Computed values

- WTe₂ (Pmn2₁), 2D sheet, 3L: PBE WF 4.36 eV; vs expt.: WTe2 (Pmn21): work function 4.9 eV ((001) face, laser ARPES)
- ordered NiGe₀.₅Si₀.₅ (Pmm2), (110) slab, 4.6 Å thick film: PBE WF 4.75 eV